Calculated properties

Within DFT (LDA), Ge2TiCl8 (C2/m) is found to have a theoretical direct band gap of 1.166 eV.
Within DFT-r2SCAN, LiO (P42/mmc) is found to have a formation enthalpy of -1.2 eV per atom. As measured, Li2O2 (P63/mmc) has a formation enthalpy of -634.3 kJ/mol (298 K).
LaNbO4 (F-43m) was studied in DFT-HSE06, where its V/N equals 35 A^3/atom. As measured, LaNbO4 (C2/c) has a volume of 13.85 Å³/atom (diffraction).
HfZn3 (Pm-3m) was studied in DFT (LDA), where its formation enthalpy equals -0.2 eV per atom.
MnRh2Ga (Fm-3m) (-0.75% uniaxial strain along [001]) was studied in DFT-HSE06 (remark: without LO-TO splitting), where its highest phonon wavenumber at q = 0 (without LO–TO splitting) equals 249 cm^-1.
Within DFT-HSE06, La2ZnSn (Pmm2) is found to have a theoretical energy gap of 0.0 eV.
NiRhPt4Al6 (I4/mmm) was studied in PET-OMat-S (machine-learned potential), where its lowest zone-center optical phonon frequency (negative if imaginary) equals 44.17 cm^-1.
PtAg3 (Pm-3m) was studied in DFT-PBEsol, where its lowest zone-center optical phonon frequency (negative if imaginary) equals 117.6 cm^-1.